Simulation summary

vacancy-ordered double perovskite Rb2TiCl6 [Fm-3m] | rSCAN | mean atomic volume 27 Å³ per atom [experiment: volume 27.13 Å³/atom (diffraction)]